Computed values

In experiments on O6Sb2W (P-1), the band gap is 2.42 eV (nanostructure, UV-vis absorption edge of a suspension). We ran DFT (LDA) on O6Sb2W [Aea2] (+1.5% (010) biaxial strain) and found that its calculated Eg is 1.15 eV.
Measurements on unstrained Ta2O5 (phase not stated) find a band gap of 4.2 eV (300 K). When tantalum pentoxide [Cmmm] (+1% (001) biaxial strain) is calculated with GW (G0W0@PBE), the calculated Eg is 3.37 eV.
We ran r2SCAN+rVV10 on MoSe8TaW2 [P3m1] (under 4 GPa pressure) and found that its calculated Eg is 0.00 eV.
When MgO2Zn (alloy, P63mc) is measured, the band gap is 4.5 eV (film). When MgO2Zn [P-6m2] (uniaxially strained by -0.8% along [0001]) is calculated with HSE06@PBE, the calculated Eg is 2.99 eV.
When Cl6LaY [P-6] (+3% (0001) biaxial strain) is calculated with DFT-PBEsol, the calculated Eg is 3.88 eV.
When GeSe2Sn [Pmn21] (biaxially strained by +3.6% in the (010) plane, cell otherwise fixed) is calculated with rev-vdW-DF2, the calculated Eg is 0.81 eV.
We ran HSEsol on BiSbSe4Tl2 [C2/m] (+1% (010) biaxial strain) (remark: doubtful: the step to a band edge, which was taken from another method's bands, may not hold here) and found that its calculated Eg is 0.00 eV.
In the lab, ZrO2 (tetragonal, P42/nmc) at ambient pressure shows a band gap of 5.8 eV. When tetragonal zirconia (under 1.5 GPa pressure) is calculated with HSE03, the calculated Eg is 5.46 eV.